{"formula": "nickel vanadium antimonide Ni2VSb", "sg": "#225", "xc": "PET-OMat-S (machine-learned potential)", "volume [Å³ per atom]": 14.0}
{"formula": "indium gallium aluminum oxide InGa2AlO6", "sg": "#8", "xc": "r²SCAN", "volume [Å³ per atom]": 11.0}
{"formula": "BiSbSeTe2", "sg": "#12", "case": "biaxial ε∥ = +3%, (100) plane", "xc": "PBE+D3", "volume [Å³ per atom]": 33.2}
{"formula": "lead aluminum zirconium oxide PbAl2ZrO6", "sg": "#44", "xc": "SevenNet-l3i5 (machine-learned potential)", "volume [Å³ per atom]": 10.8}
{"formula": "Janus SnSSe", "xc": "PBE+D3(BJ)", "volume [Å³ per atom]": 23.9}
{"formula": "calcium copper oxide CaCu2O4", "sg": "#88", "case": "biaxial ε∥ = -4.5%, (001) plane", "xc": "r²SCAN", "volume [Å³ per atom]": 10.3}
{"formula": "wurtzite HgTe", "sg": "#186", "xc": "LDA", "volume [Å³ per atom]": 32.5, "measured": "HgTe (F-43m): volume = 33.70 Å³/atom (diffraction)"}
{"formula": "Zr2SeTe3", "sg": "P3m1", "xc": "LDA", "volume [Å³ per atom]": 27.0}
{"formula": "SbGaNAs", "sg": "#160", "xc": "PBE", "volume [Å³ per atom]": 21.7}
{"formula": "δ-MgB2H8", "case": "biaxial ε∥ = +1%, (100) plane", "xc": "MACE-MPA-0 (machine-learned potential)", "volume [Å³ per atom]": 9.1}
{"formula": "Nb", "sg": "Im-3m", "case": "at 8 GPa", "xc": "PBEsol", "volume [Å³ per atom]": 16.8, "measured": "Nb (Im-3m) at ambient pressure: volume = 17.98 Å³/atom (diffraction)"}
{"formula": "2H-SiGe", "case": "-1.2% uniaxial strain parallel to [11-20]", "xc": "r²SCAN", "volume [Å³ per atom]": 21.3}
{"formula": "MgCd2S3", "sg": "P63mc", "case": "at 1.5 GPa", "xc": "LDA", "volume [Å³ per atom]": 23.2}
{"formula": "scheelite-type NaO4I", "sg": "I41/a", "case": "at 6 GPa", "xc": "PBE", "volume [Å³ per atom]": 12.9, "measured": "NaO4I (I41/a) at ambient pressure: volume = 14.18 Å³/atom (diffraction)"}
{"formula": "cobalt nickel silicide Co3Ni2Si10", "sg": "#12", "case": "biaxial ε∥ = +2.4%, (001) plane", "xc": "r²SCAN", "volume [Å³ per atom]": 12.9}
{"formula": "gallium aluminum oxide GaAl3O6", "sg": "#146", "xc": "PET-OMAD-S (machine-learned potential)", "volume [Å³ per atom]": 8.8}